Task: estimate the PBEsol result for a neutral vacant Ti site (11-fold site) in Ti2P (P-62m) (27-atom cell) (remark: doubtful).
Answer: DOS near E_F (about ±0.4 eV) 0.708 states/eV per atom

Experimentally, bulk ZnO (P63mc) has a band gap of 3.37 eV (300 K).
Task: estimate the PBE0@PBE result for the (10-10) facet of wurtzite ZnO (11.4 Å film).
Answer: computed E_g^dir 3.215 eV

Q: What does LDA give for a neutral vacant Al site (next to 10 Al and 2 Cu) in CuAl6 (C2/m) (28-atom cell, Cu-rich) (remark: doubtful: it includes the strain energy of another functional's geometry)?
A: The ΔE_f is 0.79 eV.

Q: What does PBE+D3(BJ) give for an ultrathin sheet of HfTi3N4Cl4 (Cmm2) (2 layers) (remark: doubtful)?
A: The valence band maximum below the vacuum level is 6.55 eV.

Task: estimate the PBEsol result for the (11-20) facet of CaGa2As2 (R-3m) (8.1 Å film) (remark: doubtful: it includes the strain energy of another functional's geometry).
Answer: surface energy γ 0.83 J/m2

Task: estimate the r2SCAN result for a neutral N interstitial in delta-MoN (P63mc) (32-atom cell, Mo-rich).
Answer: ΔE_f 8.39 eV

In the lab, LaIrIn5 (P4/mmm) shows a = 4.69 Å (single crystal, single-crystal X-ray diffraction).
Q: What does PBEsol give for LaIrIn5 (P4/mmm)?
A: The a-axis lattice constant is 4.677 Å and the length of lattice vector c is 7.543 Å.

Task: estimate the r2SCAN result for the (11-20) facet of HfWN2 (P-6m2) (4.4 Å film).
Answer: DOS near E_F (about ±0.2 eV) 0.772 states/eV per atom

Task: estimate the SevenNet-l3i5 (machine-learned potential) result for In6AlGaN8 (Cm).
Answer: enthalpy of formation -0.18 eV atom⁻¹

Task: estimate the WC result for a neutral vacant Mo site in HfMoC (P3m1) (27-atom cell).
Answer: DOS near E_F (about ±0.4 eV) 0.604 states/eV per atom

Q: What does MACE-MPA-0 (machine-learned potential) give for the (010) surface of Li2FeCoO4 (C2/m) (5.6 Å film)?
A: The surface energy γ is 1.35 J/m2.

Q: What does PBEsol give for Sc at the Zr position in HfZrMo4 (F-43m) (1 in 4)?
A: The energy of substitution is 0.43 eV.

Task: estimate the r2SCAN result for the (110) surface of CdO (F-43m) (9.0 Å film).
Answer: valence band maximum below the vacuum level 5.79 eV

As measured, NiGe (Pnma) has a volume of 13.40 Å³/atom (diffraction).
Q: What does MACE-MPA-0 (machine-learned potential) give for orthorhombic NiGe (Pnma)?
A: The atomic volume is 13.7 Å^3/atom.

Task: estimate the PBEsol result for the (110) facet of Pb3Se2Te (I4/mmm) (12.5 Å film).
Answer: ⟨d_NN⟩ 2.945 Å, vertical distance between the film's topmost and bottommost nuclei 9.835 Å and minimum distance between any two atoms 2.863 Å

Q: What does PBE+rVV10L give for a neutral vacant Ti site in HfTi2N3 (P-3m1) (24-atom cell)?
A: The DOS near E_F (about ±0.4 eV) is 0.334 states/eV per atom.

Q: What does PBE give for the (0001) facet of ilmenite NiTiO3 (R-3) (18.4 Å film)?
A: The CBM depth below vacuum is 6.85 eV.

Task: estimate the rev-vdW-DF2 result for SrIn2P2 (P63/mmc) (remark: doubtful: the gap is so narrow that the bands may be crossed or inverted).
Answer: computed band-gap energy 0.03 eV

Q: What does PET-OMat-S (machine-learned potential) give for Na substituting for Mg in Mg2CdZnO4 (P4/mmm) (1 in 8)?
A: The energy of substitution is 2.32 eV.

Task: estimate the PBE result for a (110) film of NiPt (about 8 Å thick ({100} on the underlying cubic axes), with Au for the outermost Pt).
Answer: magnetic moment 0.42 Bohr magnetons per atom

Task: estimate the LDA result for the (001) facet of Au4Cu (C2/m) (17.5 Å film).
Answer: DOS near E_F (about ±0.2 eV) 0.297 states/eV per atom

Task: estimate the PBEsol result for a neutral vacant Ti site in TiTaO4 (Cmmm) (24-atom cell).
Answer: mean outward relaxation of the nearest neighbours around the defect 0.165 Å and largest displacement of a host atom 0.221 Å

Q: What does PET-MAD-S 1.6 (machine-learned potential) give for the (10-10) facet of WMo2 (P-3m1) (7.7 Å film)?
A: The surface energy γ is 3.36 J/m2.

Task: estimate the rev-vdW-DF2 result for an ultrathin sheet of H2CoO2 (P-3m1) (3 layers).
Answer: cleaving energy 0.55 J/m2